How well do first-principles methods describe diaboleite (H4Pb2CuO4Cl2)?

Lattice constant c: calculated: HSE06 5.59 Å; PBEsol 5.464 Å; r²SCAN 5.512 Å | expt.: 5.494 Å (diaboleite); 5.495 Å (diaboleite, X-ray powder diffraction); 5.47 Å (diaboleite, single crystal, Weissenberg and Laue X-ray)
Volume: calculated: PBE+U 15.13 Å³/atom; PBEsol 14.25 Å³/atom; CHGNet 0.3.0 (machine-learned potential) 15.24 Å³/atom; SevenNet-l3i5 (machine-learned potential) 15.38 Å³/atom; r²SCAN 14.61 Å³/atom; SevenNet-0 (machine-learned potential) 15.26 Å³/atom; r2SCAN+rVV10 14.3 Å³/atom; r2SCAN+U+rVV10 14.3 Å³/atom | expt.: 14.63 Å³/atom (diffraction)
Lattice constant a: calculated: PBEsol 5.823 Å; r²SCAN 5.871 Å; HSE06 5.897 Å | expt.: 5.88 Å (diffraction)